Within r2SCAN+rVV10, Pd4InAl (space group P21/m) is found to have a bulk modulus of 165 GPa.

U4Zr5C9 (space group C2/m) was studied in r²SCAN, where its bulk modulus equals 179 GPa.

Ni3BeSi2 (space group Pnma) was studied in r²SCAN, where its bulk modulus equals 179 GPa.

monoclinic V₅O₉ (space group C2/m, #12) was studied in r²SCAN, where its bulk modulus equals 134 GPa.

Within r2SCAN+rVV10, monoclinic InAlOTe₂ (space group Cm, #8) is found to have a bulk modulus of 20 GPa.

Within r²SCAN, rhombohedral Ti₃Pd₂C₂ (space group R3̄m, #166) is found to have a bulk modulus of 186 GPa.

tetragonal W₄Ni₂Rh₃Ir₇ (space group P4̄m2, #115) was studied in r²SCAN, where its bulk modulus equals 337 GPa.

Within r²SCAN, CsPtGa2 (space group R-3m) is found to have a bulk modulus of 44 GPa.

Within r²SCAN, GdMnHf16(CN2)9N18 (space group P3) is found to have a bulk modulus of 171 GPa.

BaB3P5 (space group P-421m) was studied in GGA-PBEsol, where its bulk modulus equals 80 GPa.

Within r²SCAN, tetragonal ordered Ge₀.₂Si₀.₈ (space group I4₁/a, #88) is found to have a bulk modulus of 92 GPa.

cubic Ac₃InN (space group Pm3̄m, #221) was studied in r²SCAN, where its bulk modulus equals 61 GPa.

Within r2SCAN+U, cubic Rb₂LiFeF₆ (space group Fm3̄m, #225) is found to have a bulk modulus of 50 GPa.

Within r2SCAN+rVV10, Ag10Te (space group I4/mmm) is found to have a bulk modulus of 94 GPa.

tetragonal Ta₂FeNiGe₂ (space group I4̄2d, #122) was studied in r²SCAN, where its bulk modulus equals 199 GPa.

orthorhombic PdSnTe (space group Pbca, #61) was studied in r²SCAN, where its bulk modulus equals 83 GPa.

Within r²SCAN, hexagonal Ti₂TaW₂C₅ (space group P6₃/mmc, #194) is found to have a bulk modulus of 327 GPa.

orthorhombic Bi₂Se₂S (space group Pnma, #62) was studied in r2SCAN+D4, where its bulk modulus equals 28 GPa.

tetragonal HfZr₂As₃ (space group I4/mmm, #139) was studied in r²SCAN, where its bulk modulus equals 127 GPa.

Within r2SCAN+U, α-Cs2MoO4 (space group Pnma) is found to have a bulk modulus of 22 GPa.

Within r²SCAN, orthorhombic ErScNi (space group Pnma, #62) is found to have a bulk modulus of 75 GPa.

orthorhombic Hf₁₀Ge₄Si₈SbTe (space group Pmm2, #25) was studied in r²SCAN, where its bulk modulus equals 130 GPa.

trigonal Tl₂TiF₆ (space group P3̄m1, #164) was studied in r2SCAN+U+rVV10, where its bulk modulus equals 40 GPa.

Within r²SCAN, triclinic Sr₃Ru₃O₁₃ (space group P1̄, #2) is found to have a bulk modulus of 55 GPa.

Within r²SCAN, Hf3GaC2 (space group R-3m) is found to have a bulk modulus of 170 GPa.

Within GGA-PBEsol, Sr2ThIr8PbGe6Si2 (space group P4/mmm) is found to have a bulk modulus of 134 GPa.

Within r²SCAN, hexagonal Re₄TcC₃ (space group P6̄m2, #187) is found to have a bulk modulus of 416 GPa.

Within r²SCAN, tetragonal Ta₆W₅Bi₂ (space group I4/mmm, #139) is found to have a bulk modulus of 104 GPa.

Experimentally, Pb2SnO4 (orthorhombic ambient phase, Pbam) has a bulk modulus of 36 GPa (high-pressure powder X-ray diffraction). lead-tin yellow type I (Pb₂SnO₄) (space group P4₂/mbc, #135) was studied in r²SCAN, where its bulk modulus equals 58 GPa.

Rb3CaIO6 (space group R-3c) was studied in r²SCAN, where its bulk modulus equals 45 GPa.

hexagonal Mg₂CoGa (space group P6₃/mmc, #194) was studied in r2SCAN+rVV10, where its bulk modulus equals 72 GPa.

Within r²SCAN, LaAgAl3 (space group I4mm) is found to have a bulk modulus of 82 GPa.